SrBe2P2 (space group No. 139) by r2SCAN meta-GGA -> volume 16.9 Å³/atom
BaSrAuZn (space group No. 160) by vdW-DF3-opt1 -> volume 35.0 Å³/atom
GeB2ZrS3O3 (space group No. 1) by MACE-MPA-0 (machine-learned potential) -> volume 17.4 Å³/atom
A15 Nb3Si (space group No. 223), +1% uniaxial strain parallel to [110] by DFT (PBEsol) -> volume 16.3 Å³/atom; vs measured: unstrained Nb3Si (Pm-3m): volume 18.79 Å³/atom (diffraction)